Ba2BrNaO6 (Fm-3m) (at the lattice parameters of NaBa2O6I) was studied in PBEsol (remark: without LO-TO splitting), where its highest Γ-point phonon frequency equals 629 cm⁻¹. As2Be (C2/c) (P = 8 GPa) was studied in TM, where its average volume per atom equals 17 A^3/atom. PbTi5 (Cmmm) (ε_biax = -0.5% in the (001) plane) was studied in EAM (force field) (remark: doubtful: it relaxed to a cell whose proportions differ from the given one's by over 8%), where its total energy per atom referenced to zero strain equals 0.233 meV per atom and its mean biaxial stress (tension positive) equals -0.369 GPa. AlB2-type NbB2 (P6/mmm) (+1.2% biaxial strain in the (10-10) plane) was studied in LDA, where its calculated Eg equals 0.0 eV. Experimentally, unstrained NbB2 (P6/mmm) has a band gap of 0 eV (a metal, no gap). Within r2SCAN+D3(BJ), fcc Xe is found to have a unit cell dimension a of 6.256 Å, a mass density of 3.561 g/cc and an average nearest-neighbour interatomic distance of 4.424 Å. When Xe (Fm-3m) is measured, a = 6.21 Å (fcc, 88 K) and the density is 3.781 g/cm³ (fcc, 0 K). Co5Cu2Ru (P-6m2) was studied in LDA, where its net magnetization equals 0.9 μB/atom. Within SevenNet-0+D3(BJ) (machine-learned potential), Zr2TiVS8 (P-3m1) (remark: without LO-TO splitting) is found to have a highest Γ-point phonon frequency of 350 cm⁻¹. GaN8ScY6 (P2/m) was studied in WC (remark: doubtful: the gap is so narrow that the bands may be inverted), where its reciprocal of the direction-averaged inverse hole effective mass equals 0.368 m_0. Within PBEsol, Al4As4SZn (R3m) (-3.6% biaxial strain in (0001), no Poisson relaxation) is found to have a calculated lowest direct band-gap energy E_dir of 1.356 eV. Within rev-vdW-DF2, S3SeW6 (Amm2) is found to have a calculated Eg of 0.0 eV. Al5Mo (P6_322) was studied in HSE06, where its calculated Eg equals 0.0 eV. HfO8TaTi2 (C2/m) (ε_biax = +3% in the (001) plane) was studied in r2SCAN, where its net magnetization equals 0.1 μB/atom. Within r2SCAN+D3(BJ), Nb2WMoSe8 (Pmm2) (+1.5% uniaxial strain along [100]) is found to have an average volume per atom of 21 A^3/atom. Within r2SCAN, CsKNaP (P-3m1) is found to have an average volume per atom of 35 A^3/atom. CGe4Si7 (P3m1) was studied in PBEsol, where its average volume per atom equals 19 A^3/atom. Within vdW-DF3-opt1, Se (Pm-3m) is found to have a B0 of 79 GPa. As measured, Se (phase not stated) has a bulk modulus of 9.1 GPa (measurement temperature between 1 and 300 K).